Crystal	Symmetry	Functional	Remark	Result	experiment
cubic Fe3O4	-	PBE0	-	site-resolved spin magnetic moment of Fe 4.00 μ_B	ordered moment = 4 μB (powder, for Fe, 298 K, A (tetrahedral) site, room temperature uncertain)
bcc Fe	Im-3m	r2SCAN+rVV10	-	site-resolved spin magnetic moment of Fe 2.80 μ_B	ordered moment = 2.2 μB (bcc, for Fe, 0 K, neutron diffraction)
3R-CuFeO2	-	GGA-PBE	-	site-resolved spin magnetic moment of Fe 3.59 μ_B	ordered moment = 4.4 μB (for Fe, by neutron diffraction)
L12 FePt3	Pm-3m	GGA-PBEsol	-	site-resolved spin magnetic moment of Fe 3.24 μ_B; site-resolved spin magnetic moment of Pt 0.00 μ_B	ordered moment = 3.3 μB (for Fe, neutron diffraction)
spinel FeCr2O4	-	revPBE+D3	D3 may have made this false	site-resolved spin magnetic moment of Fe 3.09 μ_B; site-resolved spin magnetic moment of Cr 2.34 μ_B	-
B27 FeB	-	r2SCANh	-	site-resolved spin magnetic moment of Fe 2.59 μ_B	ordered moment = 1.1 μB (for Fe, 4 K, magnetisation)
hexagonal PbFe12O19	P63/mmc, #194	r2SCAN0	-	site-resolved spin magnetic moment of Fe 4.07 μ_B; site-resolved spin magnetic moment of O 0.38 μ_B	-
Fe3Si	Fm-3m	revPBE+D3	-	site-resolved spin magnetic moment of Fe 2.49 μ_B	ordered moment = 1.35 μB (DO3 ordered, for Fe, polarized neutron diffraction)